Sc7BCl12 (R-3): theory against experiment

Lattice constant c. Calculations give 8.901 Å with r2SCAN. In the lab it is 8.899 Å (diffraction).

Volume. Calculations give 22.68 Å³/atom with PBE. In the lab it is 21.75 Å³/atom (diffraction).

Lattice constant a. Calculations give 13.06 Å with r2SCAN. In the lab it is 13.014 Å (diffraction).